DFT results

formula; symmetry; case; functional; remark; result; experiment
KF (potassium fluoride); Fm3̄m; ε_biax = +0.8% in the (111) plane; PET-OMAD-S (machine-learned potential); -; volume 19 Å³/atom; unstrained KF (Fm-3m): volume 19.11 Å³/atom (diffraction)
Ca2IrH5; I4mm; -; MACE-MPA-0 (machine-learned potential); -; formation energy -0.7 eV/atom; -
Nb3AuN; Pm-3m; -; LDA; -; density of states within about 0.2 eV of the Fermi level 0.841 states/eV per atom; -
FeCd2Ag; P4/mmm; +2% biaxial strain in the (001) plane; PBEsol+SOC; -; magnetic moment 0.6 μB/atom; -
Sb₃AsNb₄O₁₆; P1; -; MACE-MPA-0 (machine-learned potential); -; "shear modulus (Hill average) 29.69 GPa; Young's modulus (Hill average) 73.79 GPa; Poisson's ratio (Hill average) 0.243; longitudinal speed of sound in a polycrystal 4.140 km/s; transverse speed of sound in a polycrystal 2.413 km/s; elastic Debye temperature 326.9 K"; -
BaMnNiSbAs; C222₁; -; SevenNet-l3i5 (machine-learned potential); -; "shear modulus (Hill average) 17.22 GPa; Young's modulus (Hill average) 46.08 GPa; highest zone-centre vibration of the computed cell 219.9 cm⁻¹; Poisson's ratio (Hill average) 0.338; longitudinal speed of sound in a polycrystal 3.289 km/s; transverse speed of sound in a polycrystal 1.628 km/s"; -
Bi2S2Se; R-3m; -; LDA; -; calculated band gap 0.6 eV; -
K₂InH₅; P4/mmm; -; AFQMC; -; cohesive energy 2.086 eV/atom; -
Ti₂Co₃NiAl₆; I4mm; at 6 GPa; r²SCAN; without LO-TO splitting; highest zone-center phonon 411 cm-1; -
NbB₂ (niobium diboride); R3̄m; -; r2SCAN+rVV10; -; formation energy -0.3 eV/atom; NbB2 (P6/mmm): formation enthalpy -255.9 kJ/mol (298 K, fluorine bomb calorimetry)
CoNi₂Ge₃; P4/mmm; -; PBEsol+SOC; -; magnetic moment 0.1 μB/atom; -
CsLi₂Cl₂I; P2₁/m; -; HSE; -; volume 33 Å³/atom; -
C2H6Zn; P21/c; at 1.5 GPa; PET-OMat-S+D3(BJ) (machine-learned potential); without LO-TO splitting; highest zone-center phonon 3078 cm-1; -
Mg₃Ru₂Ag; P4/mmm; -; r2SCAN+rVV10; -; magnetic moment 0.3 μB/atom; -
B₃N₂As; I4̄m2; under uniaxial strain of +0.75% in the [110] direction; GGA-PBEsol; -; "lowest optical phonon at the zone centre (negative if imaginary) 254.6 cm⁻¹; mean lattice thermal conductivity at 300 K 105.6 W/(m K); lattice thermal conductivity across the c axis at 300 K 125.4 W/(m K); mean lattice thermal conductivity at 300 K with a single isotope of each element 109.9 W/(m K)"; -
Li₃MoO₃F₃; R3; at 4.5 GPa; DD-r2SCANH; -; calculated smallest direct gap 7.636 eV; -